crystal, symmetry, system, theory, remark, result, measured
Ru, -, "(0001) surface slab, ≈13 Å thick, Ru → Pt substitution at the outermost Ru sites", GGA-PBE, -, density of states within about 0.2 eV of the Fermi level 0.947 states/eV per atom, -
(11-20)-oriented Al2GaPAs2 surface, "P3m1, #156", 7.9-Å-thick slab, SCAN, doubtful: it includes the strain energy of another functional's geometry, surface energy 0.87 J/m2, -
rhombohedral graphite (C), "R-3m, #166", "two-dimensional structure, 4-layer stack", rev-vdW-DF2, doubtful, work function 4.46 eV, "C (P63/mmc): work function = 4.8 eV (film, 7 layers, Kelvin probe force microscopy in ultra-high vacuum)"
(1 1 0)-oriented ZrGeTe4 surface, "Cmc2_1, #36", 7.7-Å-thick slab, r²SCAN, -, electron affinity 4.38 eV, -
TiMoN2, P3m1, "In substituting for Mo (site 2 of 2), 1 in 8", r²SCAN, -, substitution energy 3.35 eV, -
(1 1 0)-oriented GaZnNi2 surface, "P4/mmm, #123", 4.0-Å-thick slab, GGA-PBE, -, work function 4.68 eV, -
(1 0 0)-oriented MoW2Si6 surface, "C2/m, #12", 11.7-Å-thick slab, RPBE, -, theoretical band gap 0.00 eV, -
Ga2In4P3As3, "P1, #1", "neutral In vacancy (site 4 of 4), 24-atom cell, chemical potentials of the pure elements", r²SCAN, doubtful: it includes the strain energy of another functional's geometry, defect formation energy 4.20 eV, -
(10-10)-oriented AlSc2N3 surface, "P-3m1, #164", 10.7-Å-thick slab, GGA-PBEsol, -, mean distance to the nearest neighbour 2.022 Å; distance between the film's outermost nuclei 9.404 Å; shortest distance between two atoms 1.878 Å, -
Pd3Zn, P63/mmc, "(0001) surface, 9.0 Å film", DFT-LDA, doubtful: it includes the strain energy of another functional's geometry, surface energy 1.73 J/m2, -
AlInSeTe, "P3m1, #156", -, rev-vdW-DF2, -, lattice constant a 4.057 Å; lattice constant c 17.12 Å; density 4.743 g/cm³; mean distance to the nearest neighbour 2.663 Å; mean spacing of the layers 8.559 Å, -
(1 1 0)-oriented CdAg2Mg surface, "Fm-3m, #225", 7.0-Å-thick slab, r²SCAN, doubtful: it includes the strain energy of another functional's geometry, surface energy 0.87 J/m2, -
Ga2AlN2As, P3m1, -, SCAN, -, density of states within about 0.4 eV of the Fermi level 0.167 states/eV per atom, -
MoP, P-6m2, -, DFT-LDA, -, volume 14.0 Å³/atom, volume = 14.35 Å³/atom (diffraction)
Hf4C3N, "Pm-3m, #221", -, DFT-LDA, -, energy of formation -1.38 eV/atom, -
ZrHfO4, "P2_1/c, #14", -, SCAN, -, theoretical smallest direct gap 4.126 eV, -
(0 0 1)-oriented rutile-type CaBr2 surface, -, 6.6-Å-thick slab, GGA-PBE, -, theoretical band gap 4.01 eV, -
Zr3HfN4, "Pm-3m, #221", -, PET-OMat-S (machine-learned potential), -, bulk modulus 243 GPa, -
NbCd3, -, "(111) film, about 12 Å thick, with Ag for the outermost Cd", GGA-PBEsol, -, theoretical band gap 0.00 eV, -
(1 1 0)-oriented MnMgK2F6 surface, "C2/m, #12", 9.3-Å-thick slab, DFT-LDA, -, largest spin moment on one atom 4.856 μB, -
TiZrHfN3, "P3m1, #156", "substitutional Sn impurity at the Ti site, biaxial ε∥ = +3% on (0001), doping level 1/4", GGA-PBEsol, -, lattice constant a 3.230 Å; lattice constant c 7.581 Å; mean distance from the doped site to its 6 nearest neighbours 2.233 Å; change in volume per atom 1.609 %, -
zincblende AlP, "F-43m, #216", "substitutional As impurity at the P site, 1 of 16 replaced", PBE0@PBE, -, theoretical widest gap near the Fermi level 2.823 eV; theoretical gap between filled and empty levels 2.823 eV, "undoped AlP (F-43m): band gap = 2.45 eV (300 K, indirect)"
Ta3Ge2Si4, "C2, #5", -, PW91, -, density of states within about 0.2 eV of the Fermi level 0.379 states/eV per atom, -
(0 1 0)-oriented monoclinic SnCu2S3 surface, -, 5.7-Å-thick slab, r²SCAN, -, electron affinity 4.94 eV, -
Ga3InAl2As6, "P31m, #157", -, GGA-PBEsol, -, volume 23.5 Å³/atom, -
Hg4SeTe3, "Pmm2, #25", -, GGA-PBEsol, doubtful, shear modulus (Hill average) 12.99 GPa; Young's modulus (Hill average) 35.46 GPa; Poisson's ratio (Hill average) 0.365; longitudinal speed of sound in a polycrystal 2.780 km/s; transverse speed of sound in a polycrystal 1.281 km/s; elastic Debye temperature 133.8 K, -
InAlGaN3, Cc, -, SevenNet-0 (machine-learned potential), -, bulk modulus 167 GPa, -
(11-20)-oriented GaInTe2 surface, "R-3m, #166", 4.3-Å-thick slab, GGA-PBE, -, electron affinity 4.70 eV, -
Ge2SeTe, P3m1, "neutral Ge vacancy (site 6 of 6), 36-atom cell, from the pure elements", DFT-LDA, doubtful: it includes the strain energy of another functional's geometry, defect formation energy 1.00 eV, -
In2AlPAs2, Imm2, "(010) surface, 6.2 Å film", GGA-PBEsol, -, electron affinity 4.61 eV, -
Cs2SnBr2I4, Imm2, "(110) surface, 6.9 Å film", GGA-PBE, -, mean distance to the nearest neighbour 3.025 Å; distance between the film's outermost nuclei 3.475 Å; shortest distance between two atoms 2.676 Å, -
Sb2Se2Te, R3m, "sheet, 2 layers", HSE06@PBE, doubtful, ionization energy 4.61 eV, -